First-principles data

Calculations on Fe2Cu4AlIn7 in C2, no. 5 with PBEsol yield a volume of 17.2 Å³ per atom.
With LDA, we obtain for Rb-site Ba (next to 3 Bi and 6 K) in Rb2K4SbBi in P-6m2, no. 187 (1/6 substitution) (remark: doubtful: it includes the strain energy of another functional's geometry) a substitution energy of -0.38 eV.
With r²SCAN, we obtain for the (110) surface of Tl5Br4I in C2/m (8.9 Å film) an electron affinity of 2.56 eV.
With HSE06, we obtain for In-site Cd in antiperovskite La3InO (1/8 substitution) a substitution energy of 0.74 eV.
With r²SCAN, we obtain for Ag-site Cd (site 1 of 2) in Ag6InSb in P-6m2, no. 187 (1/18 substitution) a density of states within about 0.4 eV of the Fermi level of 0.280 states/eV per atom.
Calculations on the (100) Au3Al2 surface in Pnma, no. 62 (film 11.9 angstroms in thickness) with HSEsol (remark: doubtful: it includes the strain energy of another functional's geometry) yield a surface energy of 1.49 J/m².
With r²SCAN, we obtain for WV2O5N in Pc, no. 7 (two solute atoms far from each other) a density of states within about 0.4 eV of the Fermi level of 0.332 states/eV per atom, a spin polarisation near the Fermi level of 99.90 %, a net spin moment of the cell of 6 μB, a largest spin moment on one atom of 1.244 μB and an interaction energy of the pair (negative for attraction) of 0.036 eV.
As measured, Ca2Mn3O8 (C2/m) has a volume of 11.53 Å³/atom (diffraction). Calculations on Ca2Mn3O8 in C2/m, no. 12 with PET-OMat-S (machine-learned potential) (remark: not the ground state) yield a volume of 12.0 Å³ per atom.
With LDA, we obtain for a two-dimensional (2D) nanosheet of CdCl2-type MgCl2 (1-layer) an electron affinity of 2.96 eV.
With HSE06, we obtain for a (010) film of HfAuN (about 10 Å thick (on the ordered crystal's own axes), with Cu for the outermost Au) (remark: doubtful) a density of states within about 0.2 eV of the Fermi level of 0.203 states/eV per atom.
With r²SCAN, we obtain for a (010) film of Ba3Cu2O5 (about 8 Å thick (on the ordered crystal's own axes), with Sr for the outermost Ba) a largest spin moment on one atom of 0.277 μB.
Calculations on Ga substituting for Al in Pt3Al in I4/mcm (1 in 8) with LDA yield a density of states within about 0.4 eV of the Fermi level of 0.515 states/eV per atom.